Computed values

crystal & space group & system & theory & remark & highest-frequency Γ mode without LO–TO splitting [cm^-1] & observed \\
\hline
GeSi$_2$ & C2/m, monoclinic & under biaxial strain of +3% in the (001) plane & Tersoff (force field) & without LO-TO splitting & 501 & - \\
Ag2CuSn & Pm & - & SevenNet-0 (machine-learned potential) & without LO-TO splitting & 162 & - \\
PbO & - & sheet, +1.5% biaxial strain in its plane & DFT (PBE) & without LO-TO splitting & 436 & - \\
V$_2$Ti$_2$HfN$_5$ & R3m, rhombohedral & - & MACE-MPA-0 (machine-learned potential) & without LO-TO splitting & 528 & - \\
TlNaO & P6$_3$mc, hexagonal & under biaxial strain of +0.5% in the (0001) plane & PET-OMat-S (machine-learned potential) & without LO-TO splitting & 393 & - \\
hexagonal NiSb & - & under biaxial strain of +1% in the (0001) plane & PET-MAD-S 1.6 (machine-learned potential) & without LO-TO splitting & 263 & - \\
WTaO$_4$ & I$\bar{4}$m2, tetragonal & - & PET-MAD-S 1.6 (machine-learned potential) & without LO-TO splitting & 630 & - \\
gamma-CuBr & F$\bar{4}$3m, cubic & under biaxial strain of +3% in the (001) plane & rev-vdW-DF2 & without LO-TO splitting & 130 & unstrained CuBr (F-43m): highest zone-centre phonon = 138 cm⁻¹ (single crystal, 80 K, Raman) \\
Li2SrMgP2O8 & P-3 & - & SevenNet-0 (machine-learned potential) & without LO-TO splitting & 1052 & - \\
Ge$_3$Si$_5$ & Pmm2, orthorhombic & ε$_{biax}$ = +3% in the (001) plane, all other strains zero & PET-OMat-S (machine-learned potential) & without LO-TO splitting & 451 & - \\
PbHfMg$_2$O$_6$ & Amm2, orthorhombic & - & DFT-LDA & without LO-TO splitting & 884 & - \\
BiLi$_3$ & P6$_3$/mmc, hexagonal & +2.4% [11$\bar{2}$0] uniaxial strain, lateral dimensions fixed & vdW-DF-C09 & without LO-TO splitting & 409 & - \\
Ge$_7$Si & P3m1, trigonal & under biaxial strain of +3% in the (0001) plane & Tersoff (force field) & without LO-TO splitting & 410 & - \\
GaCuO$_2$ & R3m, rhombohedral & - & SevenNet-l3i5 (machine-learned potential) & without LO-TO splitting & 564 & GaCuO2 (rhombohedral delafossite, R-3m): highest zone-centre phonon = 729 cm⁻¹ (Raman spectroscopy) \\
SnTiBa$_2$O$_6$ & Fm$\bar{3}$m, cubic & under biaxial strain of +1.6% in the (001) plane & DFT (PBEsol) & without LO-TO splitting & 732 & - \\
GeSi3 & R3m & -2% biaxial strain in the (0001) plane & DFT (PBEsol) & without LO-TO splitting & 510 & Si0.75Ge0.25 (diamond-type random alloy, Fd-3m): highest zone-centre phonon = 502 cm⁻¹ (film, 300 K, Raman scattering) \\
tetragonal perovskite TiBaO$_3$ & - & under biaxial strain of +0.5% in the (001) plane & DFT (PBEsol) & without LO-TO splitting & 515 & unstrained TiBaO3 (P4mm): highest zone-centre phonon = 515 cm⁻¹ (single crystal, Raman) \\
AgO$_4$I & I$\bar{4}$2m, tetragonal & under biaxial strain of -0.5% in the (001) plane & MACE-MPA-0+D3(BJ) (machine-learned potential) & doubtful: it relaxed to a cell whose proportions differ from the given one's by over 8%; without LO-TO splitting & 745 & - \\
SiSn & Pmma, orthorhombic & - & GFN1-xTB (tight binding) & without LO-TO splitting & 460 & - \\
In$_3$SbP$_2$ & I$\bar{4}$m2, tetragonal & under biaxial strain of -1.5% in the (110) plane & PET-OMat-S (machine-learned potential) & without LO-TO splitting & 287 & In3SbP2 (alloy, F-43m): highest zone-centre phonon = 295 cm⁻¹ (film, room-temperature Raman scattering) \\
MgSiNSb & P3m1, trigonal & uniaxial strain ε = -2% along [0001] & DFT (PBEsol) & without LO-TO splitting & 873 & - \\
NiMoV$_2$Si$_2$ & R3m, rhombohedral & - & PET-OMat-S (machine-learned potential) & without LO-TO splitting & 393 & - \\
AlBSb2 & R3m & - & DFT (PBEsol) & without LO-TO splitting & 550 & - \\
ZnMgO$_2$ & P$\bar{4}$m2, tetragonal & under biaxial strain of +2.4% in the (100) plane & DFT-LDA & doubtful; without LO-TO splitting & 526 & - \\
AlGa$_3$P$_2$As$_2$ & Cm, monoclinic & uniaxial strain ε = +0.75% along [001] & DFT (PBE) & without LO-TO splitting & 414 & - \\
Cd$_{2}$ZrHfO$_{6}$ & #123 & - & MACE-MPA-0 (machine-learned potential) & without LO-TO splitting & 767 & - \\
In$_3$AgAs$_2$Se$_2$ & P$\bar{4}$m2, tetragonal & - & PET-OMAD-S (machine-learned potential) & without LO-TO splitting & 219 & - \\
MoWSe$_2$Te$_2$ & P3m1, trigonal & under biaxial strain of +1.5% in the (0001) plane & PBE+D3(BJ) & without LO-TO splitting & 316 & - \\
ilmenite SnMgO$_3$ & - & - & DFT (PBE) & without LO-TO splitting & 597 & - \\
GaAl & P4/mmm, tetragonal & 8 GPa & DFT-LDA & without LO-TO splitting & 283 & - \\
zinc blende ZnSe & - & - & DFT (PBEsol) & without LO-TO splitting & 210 & highest zone-centre phonon = 205 cm⁻¹ (zinc blende, powder, 300 K, Raman scattering) \\
BiTlTe$_2$ & R$\bar{3}$m, rhombohedral & - & DFT (PBEsol) & without LO-TO splitting & 108 & - \\